Computed values

We ran HSEsol on tetragonal SnAg2MgSe4 (#121) and found that its cell volume per atom is 27 Å3/atom.
We ran r2SCAN+SOC on tetragonal Al5Rh (#140) and found that its cell volume per atom is 16 Å3/atom.
When triclinic WSc5YO12 (#1) ((001) plane strained biaxially by +2%) is calculated with DFT-PBEsol, the cell volume per atom is 12 Å3/atom.
We ran WC on half-Heusler TiPtGe (F-43m) (+1.5% uniaxial strain along [110]) and found that its cell volume per atom is 17 Å3/atom.
We ran DFT-PBEsol on Nb3VMo4 (P4/mmm) and found that its cell volume per atom is 16 Å3/atom.
We ran DFT-PBEsol on tetragonal ordered In0.8Al0.2P (#119) and found that its cell volume per atom is 24 Å3/atom.
When monoclinic Zn4Pd2LaCa3 (#5) is calculated with HISS, the cell volume per atom is 23 Å3/atom.
In experiments on unstrained Lu2C3N6 (R-3c), the volume is 15.13 Å³/atom (293 K, diffraction). When Lu2C3N6 (R-3c) (+0.8% uniaxial strain along [1-100]) is calculated with PET-OMAD-S (machine-learned potential), the cell volume per atom is 15 Å3/atom.
When CsTlY2Se4 (P-6m2) is calculated with vdW-DF3-opt1, the cell volume per atom is 30 Å3/atom.
When orthorhombic Zn4SSe2Te (#25) is calculated with MS0, the cell volume per atom is 23 Å3/atom.
Experiment gives LaVO4 (P21/c) at ambient pressure a volume of 13.90 Å³/atom (293 K, diffraction). We ran optPBE-vdW on tetragonal lanthanum vanadate (LaVO4) (#125) (at p = 3 GPa) and found that its cell volume per atom is 13 Å3/atom.
When Rb2CdF2Cl2 (I4/mmm) (at 4.5 GPa) is calculated with DFT-PBEsol, the cell volume per atom is 21 Å3/atom.